First-principles data

BaBi2O4 (space group C2/m), at 1.5 GPa / HSE06+D3(BJ) / calculated Eg (direct): 3.614 eV
ordered Sn0.25Si0.75O2 (space group Cmmm, #65), using the GeSi3O8 cell parameters / DD-r²SCANH / calculated Eg (direct): 8.338 eV
ordered GaSb0.2As0.8 (space group I-4m2, #119) / GW (G₀W₀@r²SCAN) / calculated Eg (direct): 1.181 eV
In6As5Sb (space group P-4m2, #115) / HSE06 / calculated Eg (direct): 0.192 eV
ZnSe, sheared by +2.25% between the [110] and [001] axes / HSE06 / calculated Eg (direct): 2.363 eV; vs experiment: ZnSe (F-43m): band gap = 2.7 eV (p-type)
Lu5YO9 (space group P3m1, #156) / DD-r²SCANH / calculated Eg (direct): 6.668 eV
MgTe (space group R-3m, #166), +2% uniaxial strain parallel to [11-20] / HSE06+D3 / calculated Eg (direct): 2.952 eV / energy relative to the unstrained structure: 1.381 meV/atom / uniaxial tensile stress (negative in compression): 0.672 GPa; vs experiment: unstrained MgTe (F-43m): band gap = 3.5 eV (quoted in the Experimental column of Table 1)
Al3PSb2 (space group Imm2, #44), (001) in-plane biaxial strain of +4.5% / HSE06 / calculated Eg (direct): 1.465 eV
ordered Mg0.125Zn0.875O (space group P3m1, #156), (0001) in-plane biaxial strain of +3% / rVV10 / calculated Eg (direct): 0.954 eV
NaCl-type MgSe, -4.5% uniaxial strain parallel to [111] / DD-r²SCANH / calculated Eg (direct): 4.109 eV; vs experiment: unstrained MgSe (zinc blende, F-43m): band gap = 4.05 eV (300 K)
Hf3SnO8 (space group I-42m, #121) / GLLB-SC / calculated Eg (direct): 6.682 eV
CdI2-type NiO2, +0.8% uniaxial strain parallel to [1-100] / HSE06+D3 / calculated Eg (direct): 2.796 eV / energy relative to the unstrained structure: 0.705 meV/atom / uniaxial tensile stress (negative in compression): 2.895 GPa
OF2 (space group I4_1/amd, #141), at 0.5 GPa / rVV10 / calculated Eg (direct): 2.373 eV
InAl3P3As (space group Amm2, #38), at 1 GPa / DD-RSH-CAM / calculated Eg (direct): 1.806 eV
AgTlTe (space group Pnma, #62), (001) in-plane biaxial strain of +0.8% / HSE06 / calculated Eg (direct): 1.209 eV / energy relative to the unstrained structure: 0.390 meV/atom / avg. in-plane stress (+ = tension): 0.277 GPa
Be2Cd3SeS4 (space group Cm) / HSE06 / calculated Eg (direct): 2.753 eV
Pb4SnSe2Te3 (space group R3m, #160) / r²SCAN0 / calculated Eg (direct): 1.257 eV
B1 ZnO, (110) in-plane biaxial strain of -0.75% / r2SCAN / calculated Eg (direct): 2.917 eV; vs experiment: unstrained ZnO (P63mc): band gap = 3.2 eV (300 K)
GaBP2 (space group P3m1, #156), (0001) in-plane biaxial strain of -1.5% / HSE12s / calculated Eg (direct): 1.298 eV
BaSnSSe (space group Pmm2, #25) / HSE06 / calculated Eg (direct): 0.759 eV / hole effective mass (harmonic mean over directions): 0.197 m_e
GeSSe (space group I212121) / HSE06 / calculated Eg (direct): 3.105 eV
HfZrS3Se (space group Pm, #6), -2% uniaxial strain parallel to [001] / TASK / calculated Eg (direct): 1.657 eV
In2GaAlSb3As (space group P1, #1), (001) in-plane biaxial strain of -2% / HSE06 / calculated Eg (direct): 0.894 eV / energy relative to the unstrained structure: 6.603 meV/atom / avg. in-plane stress (+ = tension): -1.831 GPa
TlTeS (space group P1), +0.75% biaxial strain in the (001) plane / PBEsol / calculated Eg (direct): 0.614 eV
SrPdO3 (space group P6_322, #182) / r²SCAN+D3(BJ) / calculated Eg (direct): 2.196 eV
YGe2TaO8 (space group I-4, #82) / LDA / calculated Eg (direct): 3.482 eV
YInSc2B2N6 (space group Cm, #8) / PBEsol / calculated Eg (direct): 0.633 eV
Cu2InAlSe4 (space group I-42m, #121) / GW (G₀W₀@HSE06) / calculated Eg (direct): 1.123 eV
Be2Zn2S3Te (space group Amm2, #38), at 4 GPa / r2SCAN / calculated Eg (direct): 2.199 eV
SnMgSe2 (space group P63mc), +1.6% uniaxial strain along [1-100], other dimensions held / rSCAN / calculated Eg (direct): 1.777 eV
Au2InAlS2Se2 (space group C2, #5), -3% (010) biaxial strain, out-of-plane dimension fixed / PBEsol (remark: doubtful: two programs disagree under PBEsol) / calculated Eg (direct): 1.692 eV
zinc-blende CdS (space group F-43m, #216), uniaxial strain ∥ [111]: +1.5%, transverse dimensions constant / DD-r²SCANH / calculated Eg (direct): 2.366 eV; vs experiment: unstrained CdS (sphalerite, F-43m): band gap = 2.42 eV (298 K)